crystal, symmetry, case, theory, remark, maximum zone-center phonon frequency (no LO-TO splitting) [cm^-1], expt.
Al2In, P-3m1, "-3% biaxial strain in the (0001) plane, other dimensions held", r²SCAN, without LO-TO splitting, 287, -
NbNiBa4O8, Cmmm, -, SevenNet-0 (machine-learned potential), without LO-TO splitting, 685, -
CaRu2BPb2, P4/mmm, -, PBEsol, without LO-TO splitting, 492, -
PbMgSSe, R3m, -, PBEsol, without LO-TO splitting, 231, -
SrSi2-type barium disilicide, -, +0.75% biaxial strain in the (001) plane, PBEsol, without LO-TO splitting, 365, "BaSi2 (orthorhombic, Pnma): highest zone-centre phonon = 486 cm⁻¹ (film, Raman microscopy)"
SrNaSbCl6, P312, -, r²SCAN, without LO-TO splitting, 241, -
CoFe2B2, P4/mbm, -, r²SCAN, doubtful; without LO-TO splitting, 744, -
Cr2CdC, R3m, -, MACE-MPA-0 (machine-learned potential), without LO-TO splitting, 486, -
Al5CuRh4, P4/mmm, -, SOGGA11, without LO-TO splitting, 381, -
AlCrF6, R-3, -, WC, without LO-TO splitting, 667, -
Ag5Ni3, Amm2, -, PET-OMat-S (machine-learned potential), without LO-TO splitting, 240, -
NbTi7S8, P-6m2, -, PET-MAD-S 1.6 (machine-learned potential), without LO-TO splitting, 372, -
V5ReRu4, P4/mmm, -, MACE-MPA-0 (machine-learned potential), without LO-TO splitting, 289, -
TaYNiSrO6, F-43m, -, PBEsol, without LO-TO splitting, 867, -
Pb5SiC4, Cm, -, PET-MAD-S 1.6 (machine-learned potential), without LO-TO splitting, 1826, -
Ag3Au2Ca2, C2/m, -, PET-MAD-S 1.6 (machine-learned potential), without LO-TO splitting, 184, -
FeNb8, Fmmm, -, PBEsol, without LO-TO splitting, 223, -
ordered Cs0.25Rb0.75GdO2, R-3m, -, PBEsol, without LO-TO splitting, 485, -
Cu7V, Fm-3m, -, HISS, without LO-TO splitting, 273, -
Zn2SbNi3O8, R-3m, -, PET-OMat-S (machine-learned potential), not the ground state; without LO-TO splitting, 647, -
VBiO3, R3c, -, PET-OMat-S (machine-learned potential), without LO-TO splitting, 637, -
Sc5Sb4Te, Immm, -, MACE-MPA-0 (machine-learned potential), without LO-TO splitting, 205, -
IrBa2C6, Fm-3m, -, MACE-MPA-0 (machine-learned potential), without LO-TO splitting, 936, -
Cu5Hg, P-62m, -, BLYP, without LO-TO splitting, 216, -
tetragonal CHN, I4mm, at 2 GPa, PET-OMAD-S+D3(BJ) (machine-learned potential), without LO-TO splitting, 3015, -
Li2GeBr4, I4/mmm, -, PBEsol, without LO-TO splitting, 370, -
Zn2Li2Sr3Sb4, P-3m1, -, MACE-MPA-0 (machine-learned potential), without LO-TO splitting, 355, -
Ca3MgC4N8, R-3m, -, HSE06, without LO-TO splitting, 2118, -
Pb2GeZnTe4, Cmmm, -, PET-OMat-S (machine-learned potential), without LO-TO splitting, 150, -
NbNaO2, P-6m2, -, MACE-MPA-0 (machine-learned potential), without LO-TO splitting, 533, -
vacancy-ordered double perovskite cesium hexabromotellurate, Fm-3m, -, r²SCAN, without LO-TO splitting, 186, -
TiTa2Ge, Cmcm, -, PBEsol, without LO-TO splitting, 276, -